CsEr2Cu3S5 (space group Cmcm) by HSEsol → volume per atom 20.2 A^3/atom; vs observed: volume 21.11 Å³/atom (diffraction)
TaW2 (space group P63/mmc) by r2SCAN → principal plasma energy ratio ħω_p,mid/ħω_p,max 0.90, solar absorptivity of a planar surface 42 %, daylight transmittance at a film thickness of 200 nm 0.00 %, Q_LSP (−ε′/ε″) at 555 nm 0.00, 555 nm reflectivity 54 %, reflectance contrast between polarisations at 555 nm 1 points
LaCoTeO6 (space group P-31c) by r2SCAN+U → ε∞ 4.28, wavenumber of the lowest optical phonon at the Γ point 83 cm^-1, highest zone-centre vibrational frequency including the LO shift 731 cm^-1, frequency of the softest polar mode 94 cm^-1, static birefringence Δn(0) 0.208
BiCu3S4 (space group Pmn21) by r2SCAN → bulk modulus K 74 GPa
Heusler Fe2MnGe (331) by r2SCAN → specific surface energy 1.80 J m-2
Mg2CdZnS4 (space group I-42m) by r2SCAN+rVV10 → max. principal κL (300 K, BTE, r2SCAN) 10.53 W m-1 K-1
rock-salt ScC by Meep, on r2SCAN → dense-line contrast of the mask 97.0 %, two-pitch best-focus delta of the mask 6.3 nm
Y3CuAl3Si2 (space group P-62m) by r2SCAN → heat of formation -0.68 eV per atom